Calculated properties

C4 Mo1 Ta3 [Pm$\bar{3}$m]
functional: LDA
calculated band gap: 0.00 eV

Co2 Eu1 Si2 [I4/mmm]
functional: v2-sregTM
calculated band gap: 0.00 eV
expt.: band gap = 0 eV (a metal, no gap)

Pt7Pd2 [P-31m]
functional: LDA
calculated band gap: 0.00 eV

Al1 C1 Nb1 Zr1 [P$\bar{6}$m2]
functional: r2SCAN+rVV10
calculated band gap: 0.00 eV

(11$\bar{2}$0) Co2 Ni1 Pd2 surface [R3m], 7.8 Å film
functional: HSE06
calculated band gap: 0.00 eV

(1 0 0) As1 Nb1 O1 Y1 surface [P4/nmm], 7.9 Å film
functional: HISS
remark: doubtful
calculated band gap: 0.22 eV

MgSc2Sn2 [P4/mbm], (100) surface, 7.4 Å film
functional: HSE06
calculated band gap: 0.00 eV

As2 N1 Ni2 Sr2 [P$\bar{1}$]
functional: WC
calculated band gap: 0.00 eV

Cs2Cd2OSe2 [C2/m], (010) surface, 8.7 Å film
functional: HISS+SOC
calculated band gap: 2.82 eV

I6 In1 Y1 [C2]
functional: HISS
calculated band gap: 2.93 eV

Bi2 Ga2 In2 Se9 [C2/m]
functional: r2SCAN+D3(BJ)
remark: doubtful: the cell's symmetry or starting geometry may have kept it from a lower structure
calculated band gap: 0.30 eV

(11$\bar{2}$0) Ga1 In4 Se2 Te3 surface [R$\bar{3}$m], 6.3 Å film
functional: r2SCAN
calculated band gap: 0.00 eV

(10$\bar{1}$1) Ag4 In1 surface [R$\bar{3}$m], 7.7 Å film
functional: HSEsol
calculated band gap: 0.00 eV

(1 0 0) Ba2 In1 Mg6 surface [C2/m], 21.2 Å film
functional: HSE06
calculated band gap: 0.00 eV

WMoRu6 [P-3m1], (10-11) surface, 8.3 Å film
functional: r2SCAN+SOC
calculated band gap: 0.00 eV

(0 1 0) Be1 Cd1 Hg1 Te3 surface [Cm], 6.5 Å film
functional: HSE06
calculated band gap: 2.17 eV

Hf3ZrC2N2 [R3m], (11-20) surface, 4.8 Å film
functional: HSE06
calculated band gap: 0.00 eV

Mn3FeNi2 [P4/mmm]
functional: PBEsol
calculated band gap: 0.00 eV

Hf1 Mg2 N4 Ti1 [P2/m]
functional: HSE06
calculated band gap: 1.58 eV

Cu3 Ta2 Ti2 [P3m1]
functional: PBEsol
calculated band gap: 0.00 eV

Ag1 Au1 Ca2 Pb4 [P$\bar{4}$m2]
functional: HSE06
calculated band gap: 0.00 eV

(11$\bar{2}$0) Ag1 Al2 Au1 O4 surface [P$\bar{6}$m2], 5.8 Å film
functional: HSE12s
calculated band gap: 1.81 eV

Zr2Ti3Ge4 [P21/c], (100) surface, 13.0 Å film
functional: r2SCAN
calculated band gap: 0.00 eV

(1 1 0) As1 Rh1 Zr1 surface [F$\bar{4}$3m], 4.3 Å film
functional: HSE06
calculated band gap: 0.86 eV

(1 0 0) Al1 P1 Ru2 surface [Cmcm], 7.7 Å film
functional: HSE06
calculated band gap: 0.00 eV

(1 0 0) Pb5 Se2 Te3 surface [Immm], 8.9 Å film
functional: HISS
remark: doubtful: the cells may differ in a second way, such as a distortion that only some of them made, so their differences needn't come from the stated change
calculated band gap: 1.49 eV

Sc6In2O [Fm-3m], (111) surface, 5.1 Å film
functional: LDA
calculated band gap: 0.00 eV

Al2 Hf6 N1 [Fm$\bar{3}$m]
functional: HSE06
calculated band gap: 0.00 eV

C1 Ga1 Ge1 V1, freestanding sheet
functional: LDA
calculated band gap: 0.00 eV

(0 0 1) Ag1 Se1 Y2 surface [Cmcm], 6.2 Å film
functional: HISS
calculated band gap: 0.00 eV

La3 S1 Te2 [P$\bar{3}$m1]
functional: PBEsol
calculated band gap: 0.00 eV

Sc2Co3Al, (10-10) film, about 9 Å thick (on the ordered crystal's own axes), with Ir for the outermost Co
functional: HSE12s
calculated band gap: 0.00 eV